Crystal  Space group  Case  Theory  Atomic volume [Å^3/atom]  expt.
Ta4Ge3Sn  Pm  -  optB88-vdW  19.4  -
SrCaSb  I4/mmm  at 8 GPa  r2SCAN+rVV10  29.0  -
ZnKSb  P-6m2, no. 187  -  PBEsol  30.4  ZnKSb (P63/mmc): volume 31.24 Å³/atom (diffraction)
IrRh2Zn  I-4m2  -  r2SCAN  13.7  -